formula & space group & system & theory & remark & result & expt. \\
\hline
Li2Al4NbVN8(103) surface & P21, No. 4 & - & r2SCAN & - & surface energy per unit area 1.9 J m-2 & - \\
V2WO6 & Pbcn & - & r2SCAN+U & - & mean atomic volume 11 Å3/atom & V2WO6 (P42/mnm): volume = 10.55 Å³/atom (diffraction) \\
InGaPb2 & P4/nmm & - & a learned potential, harmonic, on a structure that the potential relaxed and DFT didn't & - & wavenumber of the lowest-lying q = 0 optical phonon computed with an ML potential (negative for an unstable mode) 17 cm⁻¹; ML-potential frequency of the top Gamma-point phonon excluding the LO shift 120 cm⁻¹; lowest phonon frequency at cell-doubling wavevectors from a machine-learning potential (negative if imaginary) 10 cm⁻¹; most negative phonon frequency (MLIP, 0 if no imaginary modes) 0 cm⁻¹; highest phonon wavenumber calculated with a machine-learning force field 137 cm⁻¹; MLIP-predicted mean phonon wavenumber 60 cm⁻¹ & - \\
Li2SiSb & P4/mmm & (101) surface & r2SCAN & - & surface energy per unit area 0.5 J m-2 & - \\
CdSn3GeTe2Se3 & P3m1, No. 156 & - & r2SCANh, of the electrons alone, at long wavelengths & - & refractive index anisotropy (Δn) 0.618; RI 4.081 & - \\
MgCd2GeTe2Se2 & R3m, No. 160 & - & r2SCAN+rVV10 & - & D_calc 5.27 g cm⁻³; E_compound − E_competing phases 42 meV per atom; atomization energy per atom 3.02 eV per atom & - \\
MgZn2NF3 & P4/mmm, No. 123 & - & r2SCAN, without spin-orbit coupling, over all directions & - & m_e* 0.32 m₀ & - \\
scheelite strontium tungstate & I41/a, No. 88 & - & r2SCAN & - & rigidity modulus 35 GPa; Young's modulus of elasticity 92 GPa & - \\
CoBeB3 & Pmn21, No. 31 & - & PBEsol & - & D_calc 4.46 g cm⁻³; E_compound − E_competing phases 175 meV per atom; Fermi-level density of states 0.34 per eV per atom & - \\
LaMn & Pm-3m, No. 221 & - & r2SCAN & - & compression modulus 39 GPa & - \\
Tm3O4F & C2/c, No. 15 & - & HSE06 & 4f levels left out & computed bandgap 5.7 eV & - \\
BaGe2PN5 & Pna21, No. 33 & - & HSE06 & - & computed smallest direct band-gap energy E_g,dir 3.29 eV & - \\
Co2Fe5S8 & P-42m, No. 111 & - & r2SCAN & - & E_form -0.5 eV per atom & - \\
Al2CrMoO6 & P-3m1, No. 164 & - & r2SCAN+U & - & E_form -2.7 eV per atom & - \\
IrBe2Al & Fm-3m, No. 225 & - & r2SCAN & - & D_calc 8.99 g cm⁻³; atomization energy per atom 5.01 eV per atom; Fermi-level density of states 0.33 per eV per atom & - \\
MgBeTe2 & I-42d, No. 122 & temperature: 300 & r2SCAN+rVV10 & - & max. principal κ_L (300 K, BTE, r2SCAN) 16.00 W/mK; average lattice thermal conductivity κ_L at 300 K without isotope scattering (Boltzmann transport equation, r2SCAN) 17.46 W/mK; τ_4ph⁻¹/τ_tot⁻¹ for heat-carrying modes (r2SCAN-BTE, T = 300 K) 13.6 %; r2SCAN BTE mean free path Λ_50 at 50% thermal conductivity accumulation at 300 K 91.7 nm; lattice contribution to the thermal conductivity along a at 300 K (Boltzmann transport, r2SCAN functional) 16.00 W/mK; component of the lattice thermal conductivity tensor along b at 300 K (DFT-r2SCAN, BTE) 16.00 W/mK & - \\
Sc3TcC4 & Immm & - & anisotropic Eliashberg theory in r2SCAN & - & r2SCAN superconducting critical temperature from the anisotropic Eliashberg equations 1.2 K & - \\
MgAs2O6 & P-31m, No. 162 & temperature: 300 & r2SCAN & - & c-axis lattice thermal conductivity at 300 K from the Boltzmann transport equation with r2SCAN 9.35 W/mK & - \\
Ra4PdPt4Cd & C2/m, No. 12 & - & PBEsol & - & compression modulus 65 GPa & - \\
Cs2Sr2SbAsO6 & P21, No. 4 & temperature: 300 & Boltzmann equation in r2SCAN & - & average lattice thermal conductivity at 300 K (r2SCAN) 0.55 W/mK; 300 K lattice thermal conductivity (LTC) in the lowest-κ direction from r2SCAN Boltzmann transport calculations 0.52 W/mK; r2SCAN Boltzmann-transport lattice thermal conductivity anisotropy (highest/lowest direction) at 300 K 1.09; mean phonon Γ/ω at 300 K (r2SCAN BTE) 5.90 %; proportion of κ_L due to wave-like phonon tunnelling at 300 K (Boltzmann equation, r2SCAN) 35.66 % & - \\
B2AsP & I-42d, No. 122 & - & r2SCAN & - & mean atomic volume 13 Å3/atom & - \\
molybdenite (molybdenum disulphide) & P63/mmc, No. 194 & - & r2SCAN+rVV10 & - & magnetic moment 0.0 Bohr magnetons per atom & - \\
Cu4SnP10 & R3m & - & HSE06 & - & computed bandgap 1.1 eV & - \\
LiTi3N4 & Cmmm & - & a learned potential, quasi-harmonic to first order, on a structure that the potential relaxed and DFT didn't & - & average linear thermal expansion coefficient at 300 K (machine-learning potential) 9.0 ppm/K; mean linear thermal expansion coefficient from 300 to 1000 K predicted by a machine-learning potential 10.9 ppm/K; mean Grüneisen constant at 300 K using a machine-learned force field 1.99; MLIP-predicted isochoric thermal pressure coefficient at 300 K 6.35 MPa/K; axial thermal expansivity along a at T = 300 K using a machine-learned force field 10.0 ppm/K; linear thermal expansion coefficient along the b axis at 300 K from a machine-learned potential 8.3 ppm/K & - \\
Rb4Bi3SbF16 & P1, No. 1 & - & PBEsol & - & D_calc 5.86 g cm⁻³ & - \\
YWB4(221) surface & Cmmm, No. 65 & - & r2SCAN+rVV10 & - & work function Φ 4.2 eV & - \\
CuMgHg2GaTe5(010) surface & C2, No. 5 & - & r2SCAN & - & surface energy per unit area 0.1 J m-2 & - \\
LiAlGe6 & P-1, No. 2 & - & r2SCAN+rVV10 & - & D_calc 4.65 g cm⁻³; E_compound − E_competing phases 63 meV per atom; atomization energy per atom 3.79 eV per atom & - \\
LaIr3SiB & P-6m2, No. 187 & - & r2SCAN & - & E_form -0.8 eV per atom & - \\
Na2Pd5P3(201) surface & C2/c, No. 15 & - & r2SCAN & - & surface energy per unit area 0.7 J m-2 & - \\
hafnia (HfO2) & P42/mnm, No. 136 & temperature: 300 & Boltzmann equation in PET-OMat, on a structure that the potential relaxed and DFT didn't & - & off-diagonal share of the lattice thermal conductivity at 300 K in an MLIP-based BTE calculation 1.23 %; Γ_4ph/Γ_total of heat-carrying modes (300 K, BTE, ML potential) 5.4 %; phonon mean-free-path at a normalised accumulated thermal conductivity of 0.5 at 300 K (Peierls–Boltzmann equation, ML interatomic potential) 36.0 nm; lattice thermal conductivity along the a axis at 300 K from the Boltzmann transport equation with a machine learning interatomic potential 18.40 W/mK; lattice thermal conductivity κ_b at 300 K from BTE calculations with an ML potential 18.40 W/mK; c-axis κ_lat at 300 K from Boltzmann transport with a machine-learned force field 26.92 W/mK & HfO2 (monoclinic, P21/c): thermal conductivity = 1.14 W/(m K); HfO2 (phase not stated): thermal conductivity = 1.14 W/(m K) (298 to 698 K) \\
Mo2O3(PO4)2 & Fmm2 & - & r2SCAN+U & - & computed bandgap 2.0 eV & - \\